Simulation summary

[rVV10] rhombohedral ZrS₂ (zirconium sulfide) [R3̄m, rhombohedral]: V/N = 23.6 A^3/atom
[DFT (r2SCAN)] monoclinic Ba₃SrAg₄Se₆ (barium strontium silver selenide) [Cm, monoclinic], -0.5% (100) biaxial strain: V/N = 27.8 A^3/atom
[DFT (r2SCAN)] cubic intermetallic RhHf [Pm3̄m, cubic]: V/N = 17.2 A^3/atom; vs experiment: volume = 16.80 Å³/atom (diffraction)
[PET-MAD-S 1.6+D3(BJ) (machine-learned potential)] rhombohedral Sn₃H₁₂GaN [R3m, rhombohedral]: V/N = 15.3 A^3/atom
[DFT (r2SCAN)] Mg2SeTe [R3m], -1.2% biaxial strain in the (0001) plane: V/N = 29.3 A^3/atom
[r2SCAN+rVV10] rhombohedral SnSb₂Te₄ [R3̄m, rhombohedral]: V/N = 32.6 A^3/atom; vs experiment: volume = 31.94 Å³/atom (diffraction)
[Hartree-Fock] LaNbO4 [P4/nbm]: V/N = 14.5 A^3/atom; vs experiment: LaNbO4 (C2/c): volume = 13.85 Å³/atom (diffraction)
[PET-MAD-S 1.6 (machine-learned potential)] orthorhombic KTe (potassium telluride) [Pbam, orthorhombic]: V/N = 35.7 A^3/atom; vs experiment: KTe (P63/mmc): volume = 42.70 Å³/atom (diffraction)
[SG4] CaLa2SbN [P4/mmm]: V/N = 24.3 A^3/atom
[DFT-PBEsol] tetragonal BaAlAgGe₂ (barium aluminum silver germanide) [I4̄m2, tetragonal]: V/N = 21.9 A^3/atom
[DFT (r2SCAN)] GaSb (gallium antimonide), -1.2% (111) biaxial strain: V/N = 28.3 A^3/atom
[LAK] B1 TaC, -1.5% uniaxial strain parallel to [111]: V/N = 11.3 A^3/atom; vs experiment: unstrained TaC (Fm-3m): volume = 11.04 Å³/atom (diffraction)